HSE12+SOC run on Ga2PSb (P3m1), (11-20) surface, 10.2 Å film finished: theoretical smallest direct gap = 1.620 eV
HSE06 run on (10-10)-oriented trigonal Cd2ZnSe3 surface (P31m), 18.8 Å slab finished: theoretical smallest direct gap = 2.126 eV; vs measured: bulk Cd2ZnSe3 (alloy, P63mc): band gap = 1.99 eV (295 K, photoluminescence)
HSE06 run on trigonal LaAuAsH (P3m1) finished: theoretical smallest direct gap = 0.751 eV, hole mass (harmonic mean over directions) = 0.154 m_e
HSE12s run on Mg2Cd3S4Se (R3m), (11-20) surface, 6.2 Å film finished: theoretical smallest direct gap = 3.127 eV
r2SCAN run on (110)-oriented chalcopyrite InGaSb2 surface, 13.4 Å slab finished: theoretical smallest direct gap = 0.873 eV; vs measured: bulk Ga0.5In0.5Sb (alloy, F-43m): band gap = 0.43 eV
HSE06 run on orthorhombic Ga3Al2P4Sb (Imm2) finished: theoretical smallest direct gap = 1.522 eV
WC run on trigonal Pb2CdSeTe2 (P3m1) finished: theoretical smallest direct gap = 0.684 eV
HSE06 run on (11-20)-oriented rhombohedral Li4ZnN2 surface (R-3m), 5.4 Å slab finished: theoretical smallest direct gap = 2.003 eV
PBEsol run on monoclinic Pb4SnS3Se2 (Cm) (remark: doubtful: the gap is so narrow that the bands may be crossed or inverted) finished: theoretical smallest direct gap = 0.130 eV
GAM run on monoclinic Ge5Si (P2_1) finished: theoretical smallest direct gap = 0.792 eV
HSE06 run on (010)-oriented monoclinic potassium ditungstate surface (P2_1/c), 13.7 Å slab finished: theoretical smallest direct gap = 4.448 eV
r²SCAN+SOC run on B5PAs2Sb2 (Imm2) finished: theoretical smallest direct gap = 0.419 eV
GW (G₀W₀@r²SCAN) run on orthorhombic TiSi2C3 (Imm2) finished: theoretical smallest direct gap = 1.694 eV
HSE06 run on (11-20)-oriented hexagonal KCuTe surface (P6_3/mmc), 8.8 Å slab finished: theoretical smallest direct gap = 2.506 eV
r2SCAN run on tetragonal Cs2PbCl2At2 (I4/mmm) finished: theoretical smallest direct gap = 2.698 eV
PBEsol run on (001)-oriented monoclinic LiInSi2O6 surface (C2/c), 7.6 Å slab finished: theoretical smallest direct gap = 1.570 eV
r2SCAN run on (010)-oriented monoclinic In3Ga2P2As3 surface (Cm), 4.1 Å slab finished: theoretical smallest direct gap = 2.112 eV
PBEsol run on (100)-oriented tetragonal hafnium germanate surface (P-42_1m), 9.2 Å slab finished: theoretical smallest direct gap = 2.666 eV
HSE06 run on (100)-oriented tetragonal CdSnZn2Te4 surface (I-4), 16.3 Å slab finished: theoretical smallest direct gap = 1.471 eV
HISS run on (001)-oriented monoclinic RhNbO4 surface (P2/c), 12.8 Å slab finished: theoretical smallest direct gap = 3.113 eV
HSE06 run on (010)-oriented orthorhombic La2WN4 surface (Fddd), 10.6 Å slab finished: theoretical smallest direct gap = 2.206 eV
HSE03 run on (001)-oriented monoclinic aluminium niobate surface (P2/c), 9.7 Å slab finished: theoretical smallest direct gap = 4.059 eV
HSE06 run on (100)-oriented tetragonal Cd2SnSiP4 surface (I-4), 14.4 Å slab finished: theoretical smallest direct gap = 1.575 eV
HSE06 run on (001)-oriented monoclinic Na2HgF4 surface (C2/m), 10.2 Å slab finished: theoretical smallest direct gap = 4.404 eV